Formula	Space group	System	Functional	Remark	Result	experiment
AlB3N4	Imm2	-	r2SCAN+D3(BJ)	doubtful	m_h* (harmonic average over directions) 1.062 m_0	-
orthorhombic ZnMnHf	Ama2, orthorhombic	-	r2SCAN meta-GGA	-	DOS within ~0.4 eV of E_F 0.617 states/eV per atom; degree of spin polarisation around E_F -12.12 %; highest spin moment of any atom 3.551 μB	-
C	Fd-3m	-	DFT-LDA	-	average volume per atom 5.5 Å³ per atom	volume 5.67 Å³/atom (293 K, diffraction)
rhombohedral SnSi7	R3, rhombohedral	-	DFT (PBEsol)	-	a-axis length 9.660 Å; unit-cell edge length c 5.699 Å; mass per unit volume 3.410 g/cm3; mean NN distance 2.380 Å; shortest Si–neighbor distance in the first coordination shell 2.339 Å; maximum first-shell bond length around silicon 2.578 Å	-
orthorhombic Ti2SiGe	Pmma, orthorhombic	+1.5% biaxial strain in the (100) plane	PET-MAD-S 1.6 (machine-learned potential)	doubtful: it relaxed to a cell whose proportions differ from the given one's by over 8%	average volume per atom 17.2 Å³ per atom	-
NbW2Mo2Si10	Fmmm	-	PET-OMAD-S (machine-learned potential)	-	minimum optical phonon frequency ω_min at the Γ point (imaginary modes negative) 101.1 cm⁻¹	-
orthorhombic AlB3N2As2	Pmm2, orthorhombic	-	DFT (PBEsol)	-	electron band mass 0.46 m_0	-
La2CoNiSe6	R-3	-	MACE-MPA-0 (machine-learned potential)	-	K_0 73 GPa	-
cubic AlFeLa2O6	Fm-3m, cubic	at 3 GPa	DFT (PBEsol)	doubtful: the cells may be in different spin or electronic states, so their differences needn't come from the stated change	a-axis length 7.585 Å; mass per unit volume 6.950 g/cm3; mean NN distance 2.035 Å; shortest La–neighbor distance in the first coordination shell 2.682 Å; maximum first-shell bond length around lanthanum 2.682 Å; volumetric strain -3.502 %	-
orthorhombic AlGaMn2	Pmmm, orthorhombic	spins alternating (001) planes	DFT (PBE)	-	average volume per atom 13.6 Å³ per atom	-
PdTe2	P-3m1	-1% biaxial strain in the (0001) plane	MACE-MPA-0 (machine-learned potential)	-	average volume per atom 25.2 Å³ per atom	unstrained PdTe2 (P-3m1): volume 23.90 Å³/atom (113 K, diffraction)
monoclinic Mo2W2Se7Te	Pm, monoclinic	-	PBE0@PBE	-	calculated bandgap energy 1.81 eV	-
NiSi	Pmmn	-	DFT (PBEsol)	-	formation energy from the elements -0.55 eV atom⁻¹	NiSi (Pnma): formation enthalpy -85.3 kJ/mol (298 K)
rhombohedral Ru2CB	R-3m, rhombohedral	-	r2SCAN meta-GGA	-	formation energy from the elements 0.47 eV atom⁻¹	-
MoWS4	-	2D sheet, +1% biaxial strain in its plane	MACE-MPA-0+D3(BJ) (machine-learned potential)	-	energy difference ΔE with respect to the unstrained lattice 3.491 meV/atom; mean normal membrane stress (tension positive) 1.881 N/m	-
LaAlO3	P63/mmc	-	DFT (PBE)	-	average volume per atom 14.0 Å³ per atom	LaAlO3 (Pm-3m): volume 11.08 Å³/atom (diffraction)
GaS (gallium monosulfide)	-	2D sheet	DFT (PBEsol)	-	electron affinity 3.80 eV	-
monoclinic Sn2Si3C4Ge	Cm, monoclinic	+2% biaxial strain in the (001) plane	DFT (PBEsol)	doubtful: the k-mesh, or the interpolation on it, may be too coarse	DOS within ~0.2 eV of E_F 0.108 states/eV per atom	-
Na4AgAlSn2	C2/m	-	DFT-LDA	doubtful	DOS within ~0.2 eV of E_F 0.152 states/eV per atom	-
YPd2B2C	I4/mmm	on the lattice of YNi2B2C	DFT (PBEsol)	-	mean NN distance 1.824 Å; average distance from the Pd site to its 4 nearest neighbors 2.098 Å	-
cubic CoRh2O4 (cobalt rhodium oxide)	Fd-3m, cubic	-	PBEsol+U	-	magnetic moment 0.00 μ_B/atom	-
perovskite rubidium trifluoromanganate	-	-	AM05	-	highest spin moment of any atom 4.502 μB	-
monoclinic Sn3Ni4Si	Pm, monoclinic	+3% biaxial strain in the (010) plane, other dimensions held	rSCAN	-	DOS within ~0.2 eV of E_F 0.333 states/eV per atom	-
rhombohedral SnCdFe3	R3m, rhombohedral	-0.75% biaxial strain in the (0001) plane	DFT (PBE)	-	DOS within ~0.2 eV of E_F 0.937 states/eV per atom; degree of spin polarisation around E_F -43.86 %; highest spin moment of any atom 2.256 μB; energy difference ΔE with respect to the unstrained lattice 1.440 meV/atom; mean biaxial stress (tension positive) -1.593 GPa	-